At the r²SCAN level, Pt₄Cu₈Be₃₆H in P1 (NSP calculation) shows a volume per atom of 8.9 Å³/atom.
At the r²SCAN+D4 level, SbSeBr in P2₁/m shows a ΔHf of -0.46 eV per atom.
At the HSE06 level, MnIr2Al4 in Immm shows a calculated band-gap energy of 0.00 eV.
In experiments on InBr (Cmcm), the band gap is 2.13 eV (an indirect exciton gap, at 2 K, by wavelength-modulated absorption, on a single crystal) and the smallest direct gap is 2.33 eV (2 K, polarised reflection). At the QSGW with the vertex level, InBr in Cmcm shows an Eg (QSGW with vertex corrections) of 2.06 eV and a minimum vertical gap Eg,dir at the vertex-corrected QSGW level of 2.40 eV.
In the lab, SrAl2O4 (P21) shows a band gap of 6.5 eV. According to PBE0, SrAl₂O₄ in P2₁/m has a calculated lowest direct bandgap of 7.20 eV, a volumetric mass density of 4.41 g cm⁻³ and an energy relative to the most stable decomposition products of 61 meV atom⁻¹.
According to r²SCAN+U, a neutral V vacancy in V3(PO4)2 in Pmna (V-rich) has a formation energy of 2.07 eV.
At the r²SCAN+rVV10 level, Cs₂MgS₃ in P2₁/c shows a net spin moment of 0.00 μB/atom.
At the HSE06 level, HfOSe in P213 shows a calculated band-gap energy of 3.40 eV.